crystal, symmetry, system, experiment, method, remark, result
rock salt gallium mononitride, -, "substitutional Br impurity at the N site, sublattice concentration 1/27", undoped GaN (P63mc): band gap 3.39 eV (300 K), DFT-HSE06, -, calculated widest gap near the Fermi level 1.284 eV
CrCsTe2, "R3m, no. 160", "neutral interstitial F, 28 atoms/cell", -, DFT-HSE06, -, calculated widest gap near the Fermi level 0.829 eV; calculated gap between filled and empty levels 0.000 eV; net spin moment of the cell 20 μB; largest spin moment on one atom 3.462 μB
NiUBa2O6, "Fm-3m, no. 225", -, -, PBEsol+U, -, calculated widest gap near the Fermi level 1.403 eV; calculated gap between filled and empty levels 1.403 eV
ilmenite lithium metaniobate, -, "substitutional B impurity at the Li site, dopant: B, 25%", "LiNbO3 (R3c): optical gap 3.72 eV (single crystal, undoped)", sX-LDA, "doubtful: the cells may differ in a second way, such as a distortion that only some of them made, so their differences needn't come from the stated change", calculated widest gap near the Fermi level 2.859 eV; calculated gap between filled and empty levels 1.614 eV
silver lanthanum double molybdate (LaAgMo2O8), "I-4, no. 82", "substitutional W impurity at the Mo site (site 1 of 2), dopant: W, 25%", -, DD-r2SCANH, -, calculated widest gap near the Fermi level 5.183 eV; calculated gap between filled and empty levels 5.183 eV
silver(I) tricyanomethanide (AgC4N3), "Cm, no. 8", "substitutional Co impurity at the Ag site, sublattice concentration 1/4", -, r2SCANh, -, calculated widest gap near the Fermi level 2.257 eV; calculated gap between filled and empty levels 2.257 eV; net spin moment of the cell 2 μB; largest spin moment on one atom 1.953 μB
ZrCaTeO6, "P312, no. 149", "substitutional H impurity at the O site, sublattice concentration 1/18", -, HISS, -, calculated widest gap near the Fermi level 2.756 eV; calculated gap between filled and empty levels 1.317 eV; net spin moment of the cell 1 μB; largest spin moment on one atom 0.153 μB
HgCd2Te3, "P3m1, no. 156", -, -, HISS, -, calculated widest gap near the Fermi level 1.110 eV; calculated gap between filled and empty levels 1.110 eV
Ruddlesden-Popper Ba2ZrO4, I4/mmm, -, -, N12-SX, -, calculated widest gap near the Fermi level 4.787 eV; calculated gap between filled and empty levels 4.787 eV
AlCsTe2, "I4/mcm, no. 140", -, -, DFT-r2SCAN, -, calculated widest gap near the Fermi level 2.383 eV; calculated gap between filled and empty levels 2.383 eV
eldfellite (FeNaS2O8), -, "substitutional Mn impurity at the Fe site, sublattice concentration 1/4", -, HISS, not the ground state, calculated widest gap near the Fermi level 3.818 eV; calculated gap between filled and empty levels 3.818 eV; net spin moment of the cell 19 μB; largest spin moment on one atom 4.286 μB
RbZn4P3, R-3m, -, -, DFT-HSE06, -, calculated widest gap near the Fermi level 1.162 eV; calculated gap between filled and empty levels 1.162 eV
monoclinic WO3, P21/c, -, band gap 2.7 eV, TASK, -, calculated widest gap near the Fermi level 2.517 eV; calculated gap between filled and empty levels 2.517 eV
ZnIn2SnAs4, I-42m, "Cd substituting for Zn, 1 in 4", -, PBE0, -, calculated widest gap near the Fermi level 1.001 eV; calculated gap between filled and empty levels 1.001 eV
AlGaAg2O4, "I-4, no. 82", "neutral interstitial H, 32 atoms/cell", -, BEEF-vdW, -, calculated widest gap near the Fermi level 0.515 eV; calculated gap between filled and empty levels 0.000 eV
Ba4O3, "P-43m, no. 215", -, -, DFT-PBEsol, -, calculated widest gap near the Fermi level 0.951 eV; calculated gap between filled and empty levels 0.131 eV
barium zinc diphosphate (BaZnP2O7), "P-1, no. 2", -, -, HISS, -, calculated widest gap near the Fermi level 7.623 eV; calculated gap between filled and empty levels 7.623 eV
BaMg2Sb2, C2/c, "Se substituting for Sb, 1 in 16", -, HISS, -, calculated widest gap near the Fermi level 1.707 eV; calculated gap between filled and empty levels 0.000 eV; largest spin moment on one atom 0.060 μB
AlInZn3Se6, "R3, no. 146", "substitutional Sb impurity at the Se site (next to 1 In and 3 Zn), sublattice concentration 1/18", -, DFT-PBEsol, -, calculated widest gap near the Fermi level 0.951 eV; calculated gap between filled and empty levels 0.000 eV
tetragonal barium metatitanate, -, "substitutional Sc impurity at the Ti site, sublattice concentration 1/8", undoped BaTiO3 (P4mm): band gap 3.25 eV, DFT-r2SCAN, "doubtful: the moment doesn't fit the electron count, so bands are partly filled on this k-mesh", calculated widest gap near the Fermi level 2.434 eV; calculated gap between filled and empty levels 0.000 eV
SnGeSe4, "P1, no. 1", -, -, DFT (LDA), -, calculated widest gap near the Fermi level 1.162 eV; calculated gap between filled and empty levels 1.162 eV
Cu5Si10Ge2P13, "Cm, no. 8", closely spaced impurity pair, -, DFT-HSE06, -, calculated widest gap near the Fermi level 0.831 eV; calculated gap between filled and empty levels 0.831 eV
FeCsF4, "Pbcm, no. 57", "substitutional Co impurity at the Fe site, dopant: Co, 12.5%", -, HSEsol, not the ground state; doubtful, calculated widest gap near the Fermi level 3.288 eV
CuY3GeSe7, "P63, no. 173", "substitutional Sn impurity at the Ge site, sublattice concentration 1/4", -, mBEEF, -, calculated widest gap near the Fermi level 1.582 eV; calculated gap between filled and empty levels 1.582 eV
HgTl2CaF6, "P1, no. 1", -, -, DFT-r2SCAN, -, calculated widest gap near the Fermi level 3.528 eV; calculated gap between filled and empty levels 3.528 eV
IrLa6O12, "R-3, no. 148", "neutral O vacancy defect (next to 4 La), 38 atoms/cell", -, HISS, doubtful, calculated widest gap near the Fermi level 2.662 eV
OsClBr3, Cc, -, -, HISS, -, calculated widest gap near the Fermi level 1.647 eV; calculated gap between filled and empty levels 1.647 eV; largest spin moment on one atom 1.355 μB
beta-Li3TaO4, C2/c, "V substituting for Ta, 1 in 4", undoped Li3TaO4 (C2/c): smallest direct gap 4.85 eV (diffuse reflectance), DFT-r2SCAN, -, calculated widest gap near the Fermi level 3.133 eV; calculated gap between filled and empty levels 3.133 eV
RbGeF2Cl, "P21/m, no. 11", "substitutional Br impurity at the Cl site, sublattice concentration 1/6", -, BEEF-vdW, -, calculated widest gap near the Fermi level 3.899 eV; calculated gap between filled and empty levels 3.899 eV
Sn3GeSi6, "R3m, no. 160", -, -, DFT-HSE06, -, calculated widest gap near the Fermi level 0.429 eV; calculated gap between filled and empty levels 0.429 eV
BiGaIr2Nb2, "Fdd2, no. 43", "substitutional Ni impurity at the Ir site, sublattice concentration 1/8", -, DFT-HSE06, -, calculated widest gap near the Fermi level 1.057 eV; calculated gap between filled and empty levels 0.000 eV
SnCaBa2Te4, "P2/m, no. 10", "neutral Sn vacancy defect, 32 atoms/cell", -, DFT-PBEsol, -, calculated widest gap near the Fermi level 1.366 eV; calculated gap between filled and empty levels 0.000 eV